Y₃S₂ (space group R3̄m, rhombohedral) by PET-OMat-S (machine-learned potential) (remark: without LO-TO splitting) → highest phonon wavenumber at q = 0 (without LO–TO splitting) 293 cm^-1
Cu₂TlAlSeS₃ (space group P1, triclinic) by HISS → theoretical minimum direct band gap 1.762 eV
TiNbAu (space group P4/nmm, tetragonal) by r²SCAN → a-axis length 3.333 Å, c lattice constant 9.306 Å, calculated density 10.85 g/cm³, mean distance to the closest neighbouring atom 2.764 Å
SrZnInSi₂ (space group Imm2, orthorhombic) by GGA-PBEsol → incompressibility 64 GPa
LaLu3N2Se2F2 (space group Cm), -0.5% biaxial strain in the (010) plane by DD-r2SCANH+SOC → theoretical energy band gap 3.0 eV
SnSi₂Ge₄C (space group Pm, monoclinic) by r2SCAN+SOC → mixing enthalpy with respect to Pm SnSi₆C and Pm SnGe₆C 28.14 meV atom⁻¹
AgPt₂Zn₂Ga₂ (space group R3̄m, rhombohedral) by r²SCAN → theoretical energy band gap 0.0 eV
GaAl₂P₂Sb (space group I4̄m2, tetragonal) by PET-OMat-S (machine-learned potential) → lowest zone-center optical phonon frequency (negative if imaginary) 73.93 cm^-1, lattice thermal conductivity at 300 K, averaged over x, y and z 22.50 W/(m K), phonon thermal conductivity perpendicular to the c-axis at 300 K 26.59 W/(m K), mean κ_lat of the monoisotopic crystal at T = 300 K 23.06 W/(m K)
MoGe (space group P2₁3, cubic) by r²SCAN → average volume per atom 15 Å³/atom
SrCaY2Au4Zn4 (space group C2/m), +1.2% biaxial strain in the (001) plane by HISS → theoretical energy band gap 0.0 eV
PtAlPb (space group F-43m) by OFR2 → average volume per atom 21 Å³/atom
orthorhombic SiS₂ by MACE-MPA-0+D3(BJ) (machine-learned potential) → average volume per atom 24 Å³/atom [measured: volume = 24.96 Å³/atom (diffraction)]